According to DFT (PBEsol), FeScSi [Pnma] has a theoretical E_gap of 0.00 eV.
According to DFT (r2SCAN), ordered Hf0.5Ti0.5O2 [P2_12_12] has a theoretical E_gap of 3.10 eV. Experimentally, Hf0.5Ti0.5O2 (orthorhombic, Pbcn) has an optical gap of 3.42 eV (film, as deposited, indirect allowed transition, XPS Hf:Ti 0.48:0.52, optical absorption).
At the r²SCANh level, BIn26N27 [F-43m] shows a theoretical E_gap of 0.47 eV.
According to an optimally tuned hybrid with spin-orbit coupling, Sr2Cu2ZnO2S2 [I4/mmm] has a theoretical E_gap of 2.69 eV. When it is measured, the band gap is 2.5 eV.